Simulation summary

According to PBEsol, Li6O2ClBr (space group P4/mmm) (+2% biaxial strain in the (001) plane) has an average electron effective mass of 0.43 m0.
At the PBE level, Pb2HfSnO6 (space group P4/mmm) (at 5 GPa) shows a cell volume per atom of 14 A^3/atom.
According to PBE, Ta2Ni3Si Laves phase has a cell length a of 4.851 Å and a lattice parameter c of 7.667 Å.
At the LAK level, zinc-blende GaP shows a Voigt–Reuss–Hill shear modulus of 55.99 GPa, an E_Hill of 136.2 GPa, a C11 of 132.4 GPa, a C12 of 53.69 GPa and a C44 of 70.89 GPa. Measurements on it find a shear modulus of 56 GPa (polycrystal, 298 K), a Young's modulus of 142 GPa, a C11 of 142 GPa (cubic, single crystal, 298 K), a C12 of 63.98 GPa (single crystal, 300 K) and a C44 of 70.33 GPa (single crystal, 300 K).
At the RPBE level, intermetallic Au4GaPb (space group R3, no. 146) (under an applied pressure of 12 GPa) shows a mean density of states in a window of roughly ±0.2 eV centred on E_F of 0.291 states/eV per atom.
At the PBE+D3(BJ) level, W2SSe3 (space group P3m1) (+0.5% uniaxial strain along [1-100]) shows a mean strain normal to the load axis of -0.072 %.
According to r2SCAN, intermetallic AgCu2Al2 (space group R3m, no. 160) has a mean density of states in a window of roughly ±0.2 eV centred on E_F of 0.285 states/eV per atom.
According to LDA, TaSn2S5Se (space group P3m1, no. 156) has a mean density of states in a window of roughly ±0.2 eV centred on E_F of 0.256 states/eV per atom.